First-principles data

We ran r²SCAN on Ru3AsP in P-3m1 (2 + 2 superlattice) and found that its V/N is 14.5 Å^3/atom.

When Hf2Au2InGa in R3m (2 + 2 superlattice) is calculated with GGA-PBEsol, the V/N is 20.7 Å^3/atom.

We ran HSE on Co2Ti2SiGe in No. 26 (superlattice, 4/4 stacking) and found that its V/N is 13.0 Å^3/atom.

When IrCoNb2Si2 in No. 115 (superlattice, 2/2 stacking) is calculated with r²SCAN, the V/N is 16.0 Å^3/atom.

We ran r2SCAN+SOC on NbAsP in No. 8 and found that its V/N is 17.1 Å^3/atom.

When SrY2Se4 in P2/m is calculated with HSE, the V/N is 30.3 Å^3/atom.

When Ca2Ba2SeSTe2 in No. 6 (superlattice, 1/1 stacking) is calculated with PET-OMAD-S (machine-learned potential), the V/N is 32.1 Å^3/atom.

When Ti4GeBCP in P-6m2 (2 + 2 superlattice) is calculated with PET-OMat-S (machine-learned potential), the V/N is 13.5 Å^3/atom.

When CrHfN2 in I41/amd is calculated with DFT-LDA, the V/N is 9.9 Å^3/atom.

We ran MACE-MPA-0 (machine-learned potential) on Cu2PdPtCo2 in No. 115 and found that its V/N is 15.4 Å^3/atom.

When V5Cu in P4/mmm is calculated with HSE, the V/N is 12.9 Å^3/atom.

We ran r²SCAN on MnCrTi in No. 107 and found that its V/N is 12.5 Å^3/atom.

Experimentally, CdTe (F-43m) has a volume of 34.01 Å³/atom (diffraction). We ran r²SCAN on wurtzite CdTe in P63mc and found that its V/N is 35.3 Å^3/atom.

We ran GGA-PBEsol on Hg2ZnSSe2 in No. 36 and found that its V/N is 25.3 Å^3/atom.

When CsCl-type AlPd is calculated with HSE, the V/N is 14.2 Å^3/atom.

We ran GGA-PBEsol on GaScYLaC in No. 47 (superlattice, 1/1 stacking) and found that its V/N is 22.2 Å^3/atom.

When CoSi in No. 59 is calculated with PET-OMat-S (machine-learned potential), the V/N is 11.2 Å^3/atom.

When VFeNiPt in P4/mmm (1 + 1 superlattice) is calculated with GGA-PBEsol (remark: doubtful), the V/N is 12.3 Å^3/atom.

When SnInTi6 in No. 11 (superlattice, 2/2 stacking) is calculated with r²SCAN, the V/N is 18.0 Å^3/atom.

When Sn4Cu2ZrHf in No. 99 is calculated with r²SCAN, the V/N is 19.9 Å^3/atom.

We ran HSE on ZnRbP in No. 194 and found that its V/N is 26.6 Å^3/atom.

We ran HSE on SnCu5 in No. 155 and found that its V/N is 13.6 Å^3/atom.

When Cu4SnGeS6 in P1 (1 + 1 superlattice) is calculated with PET-OMat-S+D3(BJ) (machine-learned potential), the V/N is 18.8 Å^3/atom.

We ran rev-vdW-DF2 on Ga2Bi2SeS in P2/m (2 + 2 superlattice) and found that its V/N is 27.8 Å^3/atom.

We ran N12 on CoRhMo2 in No. 139 and found that its V/N is 13.5 Å^3/atom.

We ran GGA-PBEsol on Nb2Mo4Co3Ru3 in Pmm2 (1 + 1 superlattice) and found that its V/N is 13.9 Å^3/atom.

We ran vdW-DF on MoNbCN in No. 187 (superlattice, 4/4 stacking) and found that its V/N is 11.1 Å^3/atom.

We ran Stillinger-Weber (force field) on Cd5ZnS2Te4 in No. 156 and found that its V/N is 29.8 Å^3/atom.

When Ta4Nb2Mo3W3 in R-3m (1 + 1 superlattice) is calculated with r²SCAN, the V/N is 17.5 Å^3/atom.

When AlGa in C2/m (4 + 4 superlattice) is calculated with GGA-PBEsol, the V/N is 17.6 Å^3/atom.

We ran GGA-PBEsol on InFe2 in No. 164 and found that its V/N is 14.0 Å^3/atom.

We ran GGA-PBEsol on RuKO3 in No. 221 and found that its V/N is 11.5 Å^3/atom.